With DFT (PBE), we obtain for Co3PtSi4 [R3] (remark: doubtful: it includes the strain energy of another functional's geometry) a formation energy of -0.51 eV per atom.
With PET-OMAD-S (machine-learned potential), we obtain for NiAuAg6In4 [Cm] (under biaxial strain of +1% in the (010) plane) an energy relative to the unstrained cell of 1.296 meV/atom and a mean in-plane stress, positive in tension of 1.151 GPa.
Calculations on MgGeO2 [P4/nmm] with vdW-DF-cx (remark: doubtful: it includes the strain energy of another functional's geometry) yield a formation energy of -1.76 eV per atom.
With r2SCAN meta-GGA, we obtain for BeSnCTe [I2_12_12_1] (at 1.5 GPa) a longest distance from Te to its first shell of neighbours of 2.745 Å and a change in volume of -1.841 %.
With DFT (PBE), we obtain for ζ-Mn2N (uniaxial strain ∥ [001]: -1.2%) a longest distance from Mn to its first shell of neighbours of 1.963 Å and a mean transverse strain of 0.323 %.
With SCAN, we obtain for ordered Hf0.5Zr0.5WMo [Imm2] (under biaxial strain of +1.5% in the (001) plane) a density of states within about 0.2 eV of the Fermi level of 0.472 states/eV per atom.
With DFT-LDA, we obtain for WSSe [Cm] (ε_biax = +1.6% in the (100) plane, all other strains zero) a mean electron effective mass of 0.48 electron masses.
Calculations on NbNO [C2/m] with DFT (PBEsol) yield a density of 5.090 g/cm³, a mean distance to the nearest neighbour of 1.928 Å, a lattice constant a of 13.02 Å, a lattice constant b of 3.848 Å, a lattice constant c of 6.725 Å and a β of the conventional cell of 107.8 °.
With rev-vdW-DF2, we obtain for ordered HfS0.5Se0.5Te [P3m1] a formation energy of -0.98 eV per atom.
As measured, unstrained Co2SiO4 (olivine, Pnma) has an ordered moment of 3.37 μB (single crystal, for Co, 2.5 K, Co2 site (x,1/4,z), total moment, single-crystal neutron diffraction). With r2SCAN meta-GGA, we obtain for spinel Co2SiO4 (ε_biax = +2.4% in the (110) plane, all other strains zero) a density of states within about 0.4 eV of the Fermi level of 0.579 states/eV per atom, a spin polarisation near the Fermi level of -99.96 % and a largest spin moment on one atom of 2.692 μB.
In the lab, Si0.5Ge0.5 (diamond-type random alloy, Fd-3m) shows a highest zone-centre phonon of 490 cm⁻¹ (film, 300 K, Raman scattering). With PET-OMat-S (machine-learned potential), we obtain for ordered Si0.5Ge0.5 [P6_3mc] (remark: without LO-TO splitting) a highest zone-center phonon frequency of 471 cm⁻¹.
Calculations on ordered Ta0.5Nb0.5N [Pm] with PET-OMat-S (machine-learned potential) (remark: without LO-TO splitting) yield a highest zone-center phonon frequency of 662 cm⁻¹.
With PET-MAD-S 1.6 (machine-learned potential), we obtain for Cd5HgSe2Te4 [P3m1] a volume of 33.1 Å³ per atom.
Calculations on CdHgO2 [P4/mmm] with DFT (PBEsol) yield a density of states within about 0.2 eV of the Fermi level of 0.179 states/eV per atom and a mean Fermi velocity of 3.558 10⁵ m/s.
Experiment gives unstrained Cs2SbCl6 (I41/amd) a = 10.465, c = 21.009 Å (powder neutron diffraction). With DFT (PBEsol), we obtain for Cs2SbCl6 [I4_1/amd] (under biaxial strain of -1.5% in the (100) plane) a lattice constant c of 20.32 Å, a density of 3.675 g/cm³, a mean distance to the nearest neighbour of 2.752 Å, a shortest distance from Cs to its first shell of neighbours of 3.563 Å, a longest distance from Cs to its first shell of neighbours of 3.710 Å and a strain normal to the (100) plane of 1.289 %.
With optB88-vdW, we obtain for LaYNb2O8 [C2] (sheared by +2.25% between the [001] and [010] axes) (remark: doubtful) a hole mass (harmonic mean over directions) of 1.786 m_e.
With MACE-MPA-0 (machine-learned potential), we obtain for ordered Cd0.2Hg0.8Se0.2Te0.8 [R-3m] a formation energy of -0.09 eV per atom.
With DFT (PBE), we obtain for SrTiNi2Sb2 [R3m] a formation energy of -0.60 eV per atom.
With GFN1-xTB (tight binding), we obtain for ordered AlP0.5As0.5 [P-4m2] (sheared by +5.4% between the [100] and [001] axes) a lowest optical phonon at the zone centre (negative if imaginary) of 85.75 cm⁻¹.
With r2SCAN meta-GGA, we obtain for Ba3SrZr2Pb2O12 [I4mm] (remark: doubtful) a hole mass (harmonic mean over directions) of 0.722 m_e.
With DFT (PBEsol), we obtain for coesite (SiO2) (under biaxial strain of +0.75% in the (001) plane) an energy relative to the unstrained cell of 0.590 meV/atom and a mean in-plane stress, positive in tension of 1.467 GPa.
With r2SCAN meta-GGA, we obtain for ordered Ga0.5Al0.5P [P-4m2] a shear modulus (Hill average) of 54.38 GPa, a Young's modulus (Hill average) of 135.6 GPa, an elastic constant C11 of 171.7 GPa, an elastic constant C12 of 31.88 GPa and an elastic constant C13 of 63.91 GPa.
Calculations on GeSi2N4 [R3m] (-1.5% uniaxial strain along [0001]) with DFT (PBE) yield a mean transverse strain of 0.180 %.
With MACE-MPA-0 (machine-learned potential), we obtain for ordered Cd0.25Zn0.75S0.5Se0.5 [R3m] (under biaxial strain of +1.2% in the (11-20) plane) a volume of 23.8 Å³ per atom.
Calculations on H2Mg2SiO5 [Imm2] (under biaxial strain of +2% in the (001) plane) with DFT (PBEsol) (remark: doubtful) yield a hole mass (harmonic mean over directions) of 6.206 m_e.
Measurements on Mg0.5Zn0.5O (alloy) find a band gap of 4.5 eV (film). With AM05, we obtain for ordered Mg0.5Zn0.5O [P-4m2] (sheared by +1.8% between the [100] and [001] axes) a theoretical band gap of 1.98 eV.
Calculations on PbSiCSn [Pmn21] with MACE-MPA-0 (machine-learned potential) yield a shear modulus (Hill average) of 14.83 GPa, a Young's modulus (Hill average) of 39.00 GPa, a Poisson's ratio (Hill average) of 0.315, a longitudinal speed of sound in a polycrystal of 2.772 km/s, a transverse speed of sound in a polycrystal of 1.441 km/s and an elastic Debye temperature of 173.3 K.
With SevenNet-l3i5 (machine-learned potential), we obtain for TiVO4 [I-4m2] (-1% biaxial strain in the (110) plane) a volume of 11.5 Å³ per atom.
With DFT-LDA, we obtain for ordered In0.5Ga0.5Sb [Cm] (ordering with Cm symmetry, 56% of pairs unlike) a density of 5.797 g/cm³, a mean distance to the nearest neighbour of 2.665 Å, a lattice constant a of 14.68 Å, a lattice constant b of 4.421 Å, a lattice constant c of 12.54 Å and a β of the conventional cell of 115.3 °.
Calculations on ordered In0.6Ga0.4As0.4Sb0.6 [Cm] (uniaxial strain ∥ [100]: -1.5%) with DFT (PBEsol) yield a longest distance from As to its first shell of neighbours of 2.635 Å and a mean transverse strain of 0.366 %.
With r2SCAN meta-GGA, we obtain for Ba2HfTe4 [I4/mmm] (remark: doubtful: the gap is so narrow that the bands may be crossed or inverted) a theoretical smallest direct gap of 0.276 eV.
Calculations on GaAl2As3 [P3m1] (keeping the GaAl2P3 lattice) with DFT (PBEsol) yield an elastic constant C33 of 187.4 GPa, an elastic constant C44 of 34.53 GPa, a Poisson's ratio (Hill average) of 0.344, a longitudinal speed of sound in a polycrystal of 5.954 km/s, a transverse speed of sound in a polycrystal of 2.906 km/s and an elastic Debye temperature of 355.9 K.